{"compound": "tetragonal ZrMnAuIn", "space_group": "No. 99", "method": "PET-OMat-S (machine-learned potential)", "V/N [Å3/atom]": 19}
{"compound": "cubic PtAg₃", "space_group": "No. 221", "method": "GGA-PBE", "V/N [Å3/atom]": 17}
{"compound": "Ni2BiBr", "space_group": "R-3m", "system": "at 2 GPa", "method": "r²SCAN", "V/N [Å3/atom]": 18}
{"compound": "rhombohedral ordered Cd₀.₈Zn₀.₂O", "space_group": "No. 166", "method": "GGA-PBEsol", "V/N [Å3/atom]": 12}
{"compound": "rhombohedral Si₇C₃", "space_group": "No. 160", "system": "(0001) biaxial strain, ε = +0.75%", "method": "BLYP", "V/N [Å3/atom]": 15}
{"compound": "orthorhombic HfSi (hafnium monosilicide)", "space_group": "No. 65", "method": "GGA-PBEsol", "V/N [Å3/atom]": 17, "measured": "HfSi (Pnma): volume 16.97 Å³/atom (diffraction)"}
{"compound": "LiBiWO6", "space_group": "Imma", "method": "PET-MAD-S 1.6+D3(BJ) (machine-learned potential)", "V/N [Å3/atom]": 16}
{"compound": "monoclinic Ag₄CuNiSn₂", "space_group": "No. 6", "system": "(100) biaxial strain, ε = +1.6%", "method": "GGA-PBE", "V/N [Å3/atom]": 18}
{"compound": "monoclinic Ge₇Si₅", "space_group": "No. 8", "method": "AM05", "V/N [Å3/atom]": 22}
{"compound": "hcp Li", "space_group": "P63/mmc", "system": "+3.6% biaxial strain in the (11-20) plane", "method": "GGA-PBEsol", "V/N [Å3/atom]": 21, "measured": "unstrained Li (P63/mmc): volume 21.34 Å³/atom (78 K, diffraction)"}
{"compound": "maricite NaMnPO4", "space_group": "Pnma", "system": "-0.5% biaxial strain in the (100) plane", "method": "r²SCAN", "remark": "not the ground state", "V/N [Å3/atom]": 12, "measured": "unstrained NaMnPO4 (Pnma): volume 11.46 Å³/atom (diffraction)"}
{"compound": "ilmenite lithium niobate", "method": "GGA-PBE", "V/N [Å3/atom]": 11, "measured": "volume 11.26 Å³/atom (diffraction)"}
{"compound": "tetragonal ordered Cd₀.₅Zn₀.₅S", "space_group": "No. 115", "method": "r²SCAN", "V/N [Å3/atom]": 22}
{"compound": "ZrNb4C2N3", "space_group": "R-3m", "system": "at 5 GPa", "method": "PET-OMat-S (machine-learned potential)", "V/N [Å3/atom]": 11}
{"compound": "monoclinic YInB₂N₄", "space_group": "No. 8", "method": "r2SCAN+rVV10", "V/N [Å3/atom]": 12}
{"compound": "trigonal VMoN₂", "space_group": "No. 164", "system": "(0001) biaxial strain, ε = -1.5%", "method": "WC", "V/N [Å3/atom]": 9}
{"compound": "hexagonal nickel antimonide", "method": "GGA-PBE", "V/N [Å3/atom]": 18, "measured": "volume 17.22 Å³/atom (diffraction)"}
{"compound": "rhombohedral PbMgS₂", "space_group": "No. 160", "method": "optB88-vdW", "V/N [Å3/atom]": 29}
{"compound": "hexagonal SrZn₂", "space_group": "No. 191", "system": "P = 3 GPa", "method": "RPBE", "V/N [Å3/atom]": 25, "measured": "SrZn2 (Imma) at ambient pressure: volume 24.28 Å³/atom (diffraction)"}
{"compound": "monoclinic ordered Mg₀.₅Zn₀.₅O", "space_group": "No. 8", "method": "SevenNet-l3i5 (machine-learned potential)", "V/N [Å3/atom]": 12}
{"compound": "rock-salt titanium carbide", "method": "GGA-PBE", "V/N [Å3/atom]": 10, "measured": "volume 10.13 Å³/atom (diffraction)"}
{"compound": "cubic Cs₂AuGaCl₆", "space_group": "No. 225", "method": "PET-MAD-S 1.6 (machine-learned potential)", "V/N [Å3/atom]": 27}
{"compound": "tetragonal CsCuTiN₂", "space_group": "No. 115", "method": "GGA-PBEsol", "V/N [Å3/atom]": 17}
{"compound": "CsCl-type NiMn", "system": "-4.5% uniaxial deformation along [111]", "method": "LDA", "V/N [Å3/atom]": 11, "measured": "unstrained NiMn (Pm-3m): volume 13.23 Å³/atom (diffraction)"}
{"compound": "tetragonal ordered Hf₀.₅Zr₀.₅Se₂", "space_group": "No. 119", "system": "P = 1.5 GPa", "method": "MACE-MPA-0 (machine-learned potential)", "V/N [Å3/atom]": 26}
{"compound": "rhombohedral SrHfP₂", "space_group": "No. 166", "method": "SevenNet-l3i5 (machine-learned potential)", "V/N [Å3/atom]": 23}
{"compound": "orthorhombic Li₂Si₂O₅ (lithium disilicate)", "space_group": "No. 37", "method": "rigid-ion Morse (force field)", "V/N [Å3/atom]": 12, "measured": "volume 11.23 Å³/atom (293 K, diffraction)"}
{"compound": "HgTe", "space_group": "P3221", "method": "r²SCAN", "V/N [Å3/atom]": 33, "measured": "HgTe (F-43m): volume 33.50 Å³/atom (diffraction)"}
{"compound": "CaO (calcium oxide)", "system": "P = 12 GPa", "method": "PW91", "V/N [Å3/atom]": 13, "measured": "CaO (Fm-3m) at ambient pressure: volume 13.92 Å³/atom (298 K, diffraction)"}
{"compound": "CuPt-ordered InGaP2", "space_group": "R3m", "method": "LDA", "V/N [Å3/atom]": 22}
{"compound": "rhombohedral ZnTlScO₄", "space_group": "No. 160", "method": "SevenNet-l3i5+D3(BJ) (machine-learned potential)", "V/N [Å3/atom]": 13}
{"compound": "trigonal Sn₂SeCTe₅", "space_group": "No. 156", "method": "rev-vdW-DF2", "V/N [Å3/atom]": 28}